First-principles data

## Ga3PAsSb in #44
DFT (PBEsol) results
remark: without LO-TO splitting
highest optical phonon frequency at Γ: 332 1/cm

## titanium monosilicide in #65, biaxial ε∥ = +0.75%, (001) plane
DFT (PBE) results
remark: without LO-TO splitting
highest optical phonon frequency at Γ: 351 1/cm

## α-quartz BeF2 in P3121, +2.25% shear strain between [11-20] and [0001]
DFT (PBE) results
remark: without LO-TO splitting
highest optical phonon frequency at Γ: 849 1/cm

## NbSiC2 in P63mc
PET-OMat-S (machine-learned potential) results
remark: without LO-TO splitting
highest optical phonon frequency at Γ: 708 1/cm

## MnFeCo3Pt3 in #99
PET-OMat-S (machine-learned potential) results
remark: without LO-TO splitting
highest optical phonon frequency at Γ: 246 1/cm

## Mg2Cd3Sn3O8 in #5
SevenNet-0+D3(BJ) (machine-learned potential) results
remark: doubtful: it relaxed to a cell whose proportions differ from the given one's by over 8%; without LO-TO splitting
highest optical phonon frequency at Γ: 532 1/cm

## HfSn3O8 in P-42m
DFT (PBEsol) results
remark: without LO-TO splitting
highest optical phonon frequency at Γ: 707 1/cm

## Ga3AlAs4 in P3m1
PET-OMAD-S (machine-learned potential) results
remark: without LO-TO splitting
highest optical phonon frequency at Γ: 357 1/cm

## CdZnSe2 in #160, biaxial ε∥ = +2%, (0001) plane
vdW-DF-cx results
remark: without LO-TO splitting
highest optical phonon frequency at Γ: 221 1/cm

## KIn2CAs in #99
PET-OMat-S (machine-learned potential) results
remark: without LO-TO splitting
highest optical phonon frequency at Γ: 324 1/cm

## beta-antimony(III,V) oxide in #15, uniaxial strain ∥ [100]: +3%
PBE+D4 results
remark: without LO-TO splitting
highest optical phonon frequency at Γ: 686 1/cm

## HfZr3CN3 in #160
PET-MAD-S 1.6 (machine-learned potential) results
remark: without LO-TO splitting
highest optical phonon frequency at Γ: 555 1/cm

## bismuth monotelluride in #225
PW91 results
remark: without LO-TO splitting
highest optical phonon frequency at Γ: 93 1/cm
experimental value: BiTe (P-3m1): highest zone-centre phonon = 128 cm⁻¹ (film, Raman at room temperature)

## TaSi5C6 in #6
MACE-MPA-0 (machine-learned potential) results
remark: without LO-TO splitting
highest optical phonon frequency at Γ: 750 1/cm

## Hg4SSeTe2 in #160
PET-OMAD-S (machine-learned potential) results
remark: without LO-TO splitting
highest optical phonon frequency at Γ: 236 1/cm

## Cs2PtC2 in #164
DFT (PBEsol) results
remark: without LO-TO splitting
highest optical phonon frequency at Γ: 1813 1/cm
experimental value: highest zone-centre phonon = 1835 cm⁻¹ (powder, Raman)

## Mg2AsBr in #160, at 2 GPa
PET-OMat-S (machine-learned potential) results
remark: without LO-TO splitting
highest optical phonon frequency at Γ: 334 1/cm

## lead monoselenide, 2D sheet, both in-plane lattice constants changed by -1%
GFN1-xTB (tight binding) results
remark: without LO-TO splitting
highest optical phonon frequency at Γ: 199 1/cm

## MnFe2Co3Ni6 in #25
MACE-MPA-0 (machine-learned potential) results
remark: without LO-TO splitting
highest optical phonon frequency at Γ: 259 1/cm

## MgZnO2 in #156, at 1.5 GPa
DFT (PBEsol) results
remark: without LO-TO splitting
highest optical phonon frequency at Γ: 546 1/cm

## K2NaWF6 in #225
PET-OMat-S (machine-learned potential) results
remark: without LO-TO splitting
highest optical phonon frequency at Γ: 529 1/cm

## Sn5Si3 in P3m1
GFN1-xTB (tight binding) results
remark: without LO-TO splitting
highest optical phonon frequency at Γ: 353 1/cm

## Co2GeSi in #4, uniaxial strain ∥ [001]: +2.4%
r2SCAN meta-GGA results
remark: without LO-TO splitting
highest optical phonon frequency at Γ: 418 1/cm

## Pb2GeSi in #12
DFT (PBE) results
remark: without LO-TO splitting
highest optical phonon frequency at Γ: 482 1/cm

## HfNbC2 in #123, biaxial ε∥ = -1.6%, (100) plane
DFT (PBE) results
remark: without LO-TO splitting
highest optical phonon frequency at Γ: 653 1/cm

## CrCl3, sheet, +3% biaxial strain in its plane
SevenNet-l3i5 (machine-learned potential) results
remark: without LO-TO splitting
highest optical phonon frequency at Γ: 369 1/cm

## indium monoantimonide
PET-OMAD-S (machine-learned potential) results
remark: without LO-TO splitting
highest optical phonon frequency at Γ: 175 1/cm
experimental value: highest zone-centre phonon = 180 cm⁻¹ (zinc blende, Raman spectroscopy)

## indium mononitride, biaxial ε∥ = +1%, (0001) plane
DFT (PBEsol) results
remark: without LO-TO splitting
highest optical phonon frequency at Γ: 552 1/cm
experimental value: InN (F-43m): highest zone-centre phonon = 457 cm⁻¹ (film, Raman scattering)

## wurtzite cadmium(II) selenide in #186
DFT (PBEsol) results
remark: without LO-TO splitting
highest optical phonon frequency at Γ: 185 1/cm

## PbSi4Ge5 in #160
MACE-MPA-0 (machine-learned potential) results
remark: without LO-TO splitting
highest optical phonon frequency at Γ: 396 1/cm

## monoclinic indium(II) selenide in #12
rev-vdW-DF2 results
remark: without LO-TO splitting
highest optical phonon frequency at Γ: 206 1/cm
experimental value: InSe (gamma (layered), R3m): highest zone-centre phonon = 227 cm⁻¹ (Raman)

## ZrPtSi in #62, +3.6% shear, axes [001] and [010]
DFT (PBE) results
remark: without LO-TO splitting
highest optical phonon frequency at Γ: 377 1/cm